{"formula": "NaMoO3F", "sg": "#11", "xc": "MS2", "remark": "doubtful: it includes the strain energy of another functional's geometry", "formation energy from the elements [eV/atom]": -2.27}
{"formula": "CeAgAs2", "sg": "#129", "case": "(100) surface plane, film thickness 4.0 Å", "xc": "DFT (LDA)", "work function [eV]": 4.31}
{"formula": "MgCdS2", "sg": "#115", "case": "Li replacing Mg (Li_{Mg}), 1 of 8 replaced", "xc": "r2SCAN+SOC", "theoretical width of the largest electronic gap close to E_F [eV]": 2.495, "theoretical energy of the lowest unoccupied state relative to the highest occupied state [eV]": 0.000}
{"formula": "Nb3Cu", "sg": "P4/nmm", "case": "neutral Cu vacancy, 32-atom cell, Cu-rich", "xc": "DFT-HSE06", "remark": "doubtful: it includes the strain energy of another functional's geometry", "ΔE_f [eV]": 1.65}
{"formula": "Zn2ZrGe2", "sg": "Cmcm", "case": "(100) surface, 7.6 Å film", "xc": "PET-OMAD-S (machine-learned potential)", "γ_surf [J m⁻²]": 1.38}
{"formula": "SrMo6Se8", "sg": "#148", "case": "Cl replacing Se (Cl_{Se}) (3-fold site), 1 of 16 replaced", "xc": "HSE12s", "DOS near E_F (about ±0.4 eV) [states/eV per atom]": 0.293}
{"formula": "H2V2O5", "sg": "#12", "case": "(100) surface plane, film thickness 6.0 Å", "xc": "GAM", "theoretical band gap E_g [eV]": 0.00, "measured": "H2V2O5 (C2/m): optical gap = 1.2 eV (nanostructure, absorption onset from reflectance)"}
{"formula": "Au2Ag3", "sg": "R-3m", "case": "(0001) surface, 11.8 Å film", "xc": "DFT (LDA)", "work function [eV]": 4.98}
{"formula": "CrRh8", "sg": "#139", "case": "neutral Cr antisite on the Rh site (Cr_{Rh}) (next to 2 Cr and 10 Rh), 27-atom supercell", "xc": "DFT (LDA)", "DOS near E_F (about ±0.4 eV) [states/eV per atom]": 1.139, "total magnetization of the cell [μB]": 0.003, "largest single-site spin moment (m_max) [μB]": 0.003}
{"formula": "FeB-type MnB", "sg": "Pnma", "xc": "DFT-r2SCAN", "DOS near E_F (about ±0.4 eV) [states/eV per atom]": 0.283, "spin polarization near E_F [%]": 4.48, "largest single-site spin moment (m_max) [μB]": 2.209}
{"formula": "Cs2InCl5", "sg": "#107", "xc": "DFT-r2SCAN", "lattice parameter along the a axis [Å]": 7.717, "length of lattice vector c [Å]": 9.782}
{"formula": "Zn7SSe6", "sg": "#44", "case": "neutral Zn interstitial (Zn_{i}), 28-atom host supercell, chemical potentials taken from the elemental phases", "xc": "DFT-r2SCAN", "ΔE_f [eV]": 3.17}